PBEsol run on cubic PbHfS3 (lead hafnium sulfide) in Pm-3m finished: volume = 23.7 Å³ per atom; vs experimental value: PbHfS3 (Pnma): volume = 23.40 Å³/atom (diffraction)
MACE-MPA-0 (machine-learned potential) run on rhombohedral Sc5AlN6 (scandium aluminum nitride) in R3 (remark: doubtful) finished: lowest optical phonon at the zone centre (negative if imaginary) = 98.47 cm⁻¹